Simulation summary

- AlAs₂GaIn₂P₂ (Ima2): HSE06 E − E(P2 ordering) 6.254 meV per atom
- C₂KO₂Rb (Cmcm), uniaxial strain ε = -3% along [010]: mBJ electron band mass 0.73 m_e
- Co₅Si₄W (P4/mmm): HSE12s (remark: doubtful) V/N 11.3 Å^3/atom
- Ge₃Sc₂Se₃Te₃ (R3m): HSE06 density of states N(E) averaged over approximately E_F ± 0.4 eV 0.131 states/eV per atom
- C₁₀H₂₄Cu₂N₄O₈ (P-1): rVV10 (remark: not the ground state) V/N 8.4 Å^3/atom; vs observed: volume 8.57 Å³/atom (123 K, diffraction)
- CrIr₇ (Fm-3m), (111) plane strained biaxially by +3%: LDA magnetic moment 0.14 μ_B/atom
- Cu₃Mg₂O₆Sb (R-3c): MACE-MPA-0+D3(BJ) (machine-learned potential) lowest optical-branch frequency at the BZ center (negative for an imaginary mode) 45.54 1/cm
- lead(II) zirconate (Pbam), (001) plane strained biaxially by +3%: GW (G0W0 from r2SCAN) computed minimum vertical band gap 3.774 eV
- NbTa₇ (Pmmm): TPSS density of states N(E) averaged over approximately E_F ± 0.2 eV 1.365 states/eV per atom
- RbS₂Sc (P6₃/mmc), with the lattice vectors of CsScS₂: PBEsol directionally averaged hole effective mass (harmonic mean) 0.558 m_e
- μ-Co₇Mo₆, under an applied pressure of 4.5 GPa: PBEsol volume strain ε_V -1.486 %
- AuBi (I4/m): PBEsol V/N 26.2 Å^3/atom
- Cd₂InNaS₄ (Pmm2): PBEsol computed energy gap 0.57 eV
- Ru₅SiSn₂ (I4/mmm): r2SCAN (remark: doubtful: it relaxed to a cell whose proportions differ from the given one's by over 8%) ΔH_f 0.01 eV/atom
- Mo₃Ru₇ (P-6m2): PET-OMat-S (machine-learned potential) ΔH_f 0.05 eV/atom
- Fe2Co2Pd3 (R3m): MACE-MPA-0 (machine-learned potential) incompressibility 151 GPa